{"compound": "spinel zinc gallium oxide", "method": "DFT-PBEsol", "V/N [Å³/atom]": 10.4}
{"compound": "VCo6Ge3Si3", "space_group": "P6mm", "method": "DFT-PBEsol", "V/N [Å³/atom]": 11.8}
{"compound": "SrPbCrNbO6", "space_group": "F-43m", "method": "PET-OMat-S (machine-learned potential)", "V/N [Å³/atom]": 12.9}
{"compound": "anhydrous calcium sulfate", "space_group": "F-43m", "system": "uniaxial strain ∥ [111]: +1%", "lab value": "unstrained CaSO4 (Cmcm): volume = 12.63 Å³/atom (diffraction)", "method": "DFT-PBE", "V/N [Å³/atom]": 25.9}
{"compound": "Mg2GeSiN4", "space_group": "P2_1", "system": "(010) plane strained biaxially by +0.5%", "method": "DFT-PBEsol", "V/N [Å³/atom]": 11.3}
{"compound": "ordered CdSe0.2Te0.8", "space_group": "R3m", "method": "DFT-PBEsol", "V/N [Å³/atom]": 33.0}
{"compound": "Ba4As3", "space_group": "I-43d", "system": "uniaxial strain ∥ [001]: -3%", "method": "PBE+D4", "V/N [Å³/atom]": 35.1}
{"compound": "Ga3PAs2", "space_group": "Pmm2", "method": "PET-OMat-S (machine-learned potential)", "V/N [Å³/atom]": 22.8}
{"compound": "marcasite-type RuSb2", "space_group": "Pnnm", "system": "-1% biaxial strain in the (001) plane", "lab value": "unstrained RuSb2 (Pnnm): volume = 21.05 Å³/atom (diffraction)", "method": "rev-vdW-DF2", "V/N [Å³/atom]": 22.1}
{"compound": "Na3AsSe3", "space_group": "P213", "system": "+2.4% biaxial strain in the (001) plane", "method": "PET-MAD-S 1.6 (machine-learned potential)", "V/N [Å³/atom]": 25.9}
{"compound": "WV2TiN4", "space_group": "Pmm2", "system": "(001) plane strained biaxially by +0.8%", "method": "DFT-PBE", "V/N [Å³/atom]": 9.5}
{"compound": "CdSrAsBr", "space_group": "Pmm2", "method": "PET-MAD-S 1.6 (machine-learned potential)", "V/N [Å³/atom]": 31.3}
{"compound": "NiPtRu2", "space_group": "P4mm", "system": "(001) plane strained biaxially by -2.4%", "method": "MACE-MPA-0 (machine-learned potential)", "V/N [Å³/atom]": 13.4}
{"compound": "Ta4CN", "space_group": "P-3", "method": "DFT-PBEsol", "V/N [Å³/atom]": 13.3}
{"compound": "Ru2CaSrO6", "space_group": "I-42m", "system": "(001) plane strained biaxially by -1.6%", "method": "MACE-MPA-0 (machine-learned potential)", "V/N [Å³/atom]": 12.0}
{"compound": "HfZr2TiO8", "space_group": "P-4m2", "method": "PBEsol+U", "V/N [Å³/atom]": 10.8}
{"compound": "MoSi2-type AlAu2", "space_group": "I4/mmm", "method": "MACE-MPA-0 (machine-learned potential)", "V/N [Å³/atom]": 16.9}
{"compound": "Al2Ta5C3", "space_group": "R-3m", "system": "P = 8 GPa", "method": "DFT-r2SCAN", "V/N [Å³/atom]": 13.2}
{"compound": "MAX-phase InZr2N", "method": "DFT-PBEsol", "V/N [Å³/atom]": 17.1}
{"compound": "SnGeSe2", "space_group": "Cm", "method": "rev-vdW-DF2", "V/N [Å³/atom]": 25.4}
{"compound": "Co2GaAl", "space_group": "P4/mmm", "system": "+3% uniaxial strain along [110]", "method": "DFT-PBEsol", "V/N [Å³/atom]": 11.5}
{"compound": "Sn3SrBa2O9", "space_group": "P4/mmm", "system": "(001) plane strained biaxially by +1.5%", "method": "PET-MAD-S 1.6+D3(BJ) (machine-learned potential)", "V/N [Å³/atom]": 14.0}
{"compound": "GaBN2", "space_group": "P-62m", "method": "rev-vdW-DF2", "V/N [Å³/atom]": 11.5}
{"compound": "AlGa6N3As4", "space_group": "R3m", "method": "PBE+D3(BJ)", "V/N [Å³/atom]": 17.9}
{"compound": "ordered Sn0.5Si0.5O2", "space_group": "C2", "method": "DFT-PBE", "V/N [Å³/atom]": 19.5}
{"compound": "ordered CdS0.5Se0.5", "space_group": "P3m1", "system": "uniaxial strain ∥ [0001]: +1%", "method": "Stillinger-Weber (force field)", "V/N [Å³/atom]": 26.4}
{"compound": "arsenic monoselenide", "space_group": "Fm-3m", "lab value": "AsSe (P21/c): volume = 26.63 Å³/atom (diffraction)", "method": "DFT-PBEsol", "V/N [Å³/atom]": 21.6}
{"compound": "tantalum(III) nitride", "space_group": "P6_3/mmc", "system": "(11-20) plane strained biaxially by -0.5%", "lab value": "unstrained TaN (P63/mmc): volume = 9.89 Å³/atom (diffraction)", "method": "DFT-r2SCAN", "V/N [Å³/atom]": 10.6}
{"compound": "GeSb2Se2Te2", "space_group": "Imm2", "system": "at 0.5 GPa", "method": "DFT-PBEsol", "V/N [Å³/atom]": 28.2}
{"compound": "MgZnO2", "space_group": "P3m1", "system": "-1% biaxial strain in the (0001) plane", "method": "PET-OMat-S (machine-learned potential)", "V/N [Å³/atom]": 12.2}
{"compound": "Zr5C2N3", "space_group": "C2/m", "system": "uniaxial strain ∥ [100]: +1.5%", "method": "SevenNet-0 (machine-learned potential)", "V/N [Å³/atom]": 12.8}
{"compound": "Bi3Ba", "space_group": "Pm-3m", "method": "MACE-MPA-0 (machine-learned potential)", "V/N [Å³/atom]": 34.5}